compound; space group; case; method; remark; result; lab value
Na2HPSe4; P1, #1; on the lattice of Cu2HPSe4; DFT-HSE06; -; calculated direct band gap 2.630 eV; -
Zr3TiO8; I-42m, #121; +1.6% biaxial strain in the (001) plane, other dimensions held; revM06; -; calculated direct band gap 7.263 eV; -
Ba4Ta2O9; P63/m, #176; -; DFT (LDA); -; calculated direct band gap 3.951 eV; -
rhombohedral S; R-3, #148; at 4 GPa; DFT (LDA); -; calculated direct band gap 1.727 eV; -
alpha-SnSe; Pnma, #62; +2.25% shear strain between [010] and [001]; GLLB-SC; -; calculated direct band gap 1.439 eV; unstrained SnSe (orthorhombic (GeS-type, Pnma)): smallest direct gap = 1.07 eV (single crystal, 20 K, photoreflectance)
PF3; Ama2, #40; at 4 GPa; evGW0@PBEsol; -; calculated direct band gap 10.09 eV; -
TlSbF6; R-3; -; DFT-HSE06; -; "calculated direct band gap 5.529 eV; hole effective mass (harmonic mean over directions) 3.585 mₑ"; -
Li2BrI; P4/mmm, #123; -; DFT-r2SCAN; -; calculated direct band gap 5.256 eV; -
PbZrO3; R-3c, #167; -; N12; -; calculated direct band gap 2.869 eV; -
SrMgSi; Pnma, #62; +2% uniaxial strain along [100], other dimensions held; DFT-HSE06; -; "calculated direct band gap 0.442 eV; total energy per atom referenced to zero strain 3.174 meV atom⁻¹; axial stress under uniaxial loading (tensile positive) 2.004 GPa"; -
Sr4N2FI; R-3m, #166; -; DFT-HSE06; -; calculated direct band gap 2.701 eV; -
VPO5; P4/nmm, #129; started as P4/n; DFT-HSE06; doubtful: it relaxed to a cell whose proportions differ from the given one's by over 8%; "calculated direct band gap 3.458 eV; G_VRH 28.15 GPa; Hill-averaged Young's modulus 70.34 GPa; elastic stiffness c11 264.2 GPa; elastic stiffness c12 94.33 GPa; elastic stiffness c13 7.00 GPa"; -
NaAgI6; P-1, #2; +0.75% biaxial strain in the (001) plane; DFT-HSE06; -; "calculated direct band gap 0.884 eV; total energy per atom referenced to zero strain 0.181 meV atom⁻¹; mean biaxial stress (tension positive) 0.083 GPa"; -
NaSeO4; P-1; -; DD-r2SCANH; -; "calculated direct band gap 8.141 eV; median energy of optical excitations 14.60 eV"; -
AgRa2ReO6; Fm-3m, #225; -; DFT-HSE06; -; calculated direct band gap 2.535 eV; -
beta-CuCNS; R3m, #160; -; DFT-HSE06; -; calculated direct band gap 3.672 eV; CuCNS (rhombohedral beta-CuCNS, R3m): smallest direct gap = 3.84 eV (film, UV-vis absorption)
InGaWO6; P-31c, #163; -0.5% uniaxial strain along [0001]; DFT-HSE06; -; "calculated direct band gap 4.294 eV; total energy per atom referenced to zero strain 0.190 meV atom⁻¹; axial stress under uniaxial loading (tensile positive) -0.842 GPa"; -
K2HfHF5; Amm2, #38; -; B3PW91; -; "calculated direct band gap 7.071 eV; median energy of optical excitations 13.81 eV"; -
C11H13ClN2O; P-1; +1% uniaxial strain along [100]; B3PW91; -; calculated direct band gap 4.579 eV; -
Sr3WO6; C2/m, #12; -; MS2; -; calculated direct band gap 3.390 eV; -
W3Se2Te4; P3m1, #156; +1.6% uniaxial strain along [1-100]; DFT (LDA); -; calculated direct band gap 0.271 eV; -
InGaZnO4; R3m; +1.5% biaxial strain in the (10-10) plane; DD-RSH-CAM; -; calculated direct band gap 4.136 eV; unstrained InGaZnO4 (R-3m): band gap = 3.5 eV (single crystal)
beta-tridymite SiO2; P63/mmc, #194; -; DFT-PBEsol; -; calculated direct band gap 5.428 eV; SiO2 (P42/mnm): optical gap = 8.75 eV (single crystal, 290 K, optical absorption threshold)
KIrSe2; R-3m, #166; on the lattice of KIrS2; evGW@r2SCAN; -; calculated direct band gap 2.201 eV; -